formula; symmetry; system; experimental value; theory; theoretical energy band gap [eV]
Li24Zr6O19(O2)5; P1; -; -; hybrid DFT (HSE06); 4.05
orthorhombic HfSi2Zn; No. 51; -; -; DFT (r2SCAN); 0.00
monoclinic O5W2; No. 15; -; -; r2SCAN+U; 0.66
tetragonal Cs5ISe2; No. 140; -; -; hybrid DFT (HSE06); 2.33
OsNbO4; Pnc2; -; -; DFT (r2SCAN); 0.23
rhombohedral NaSn; No. 166; -; -; DFT (r2SCAN); 0.00
Cu2WO6; P-1; -; -; DFT (r2SCAN); 0.09
hexagonal As2LaLi3; No. 186; -; -; r2SCANh; 1.83
orthorhombic Cs2CuNbS4; No. 44; -; -; DFT (r2SCAN); 2.18
orthorhombic GeS2Se; No. 19; -; -; HSE06 with spin-orbit coupling; 2.42
monoclinic AlCu2Ta; No. 8; -; -; DFT (r2SCAN); 0.00
InZrSbO6; P2; -; -; r2SCAN+rVV10; 3.61
Au2ZrOSe4; P1; -; -; r2SCAN+rVV10; 0.75
trigonal BiF6KTl; No. 159; -; -; DFT (r2SCAN); 3.10
monoclinic Br2CaCl4Gd2NaO5Y3; No. 8; -; -; hybrid DFT (HSE06); 0.90
trigonal CrIn2Te6; No. 164; -; -; r2SCAN+rVV10; 0.00
orthorhombic Se3Y2; No. 71; -; -; r2SCAN+rVV10; 1.62
rhombohedral B12BeN2; No. 166; -; -; hybrid DFT (HSE06); 3.80
tetragonal IrMn2Pd; No. 139; -; -; DFT (r2SCAN); 0.00
BeSiN2; P-4m2; -; -; hybrid DFT (HSE06); 4.71
cubic Br2Cd; No. 205; -; Br2Cd (R-3m): band gap = 4.5 eV; r2SCAN+rVV10; 1.70
cubic MgMoO4; No. 216; -; MgMoO4 (C2/m): band gap = 4.97 eV (single crystal, optical absorption edge); hybrid DFT (HSE06); 5.95
BiCuNi2O6; Cmmm; -; -; HSE06+D3; 1.19
NiCuSi2; P-4m2; no spin; -; DFT (r2SCAN); 0.00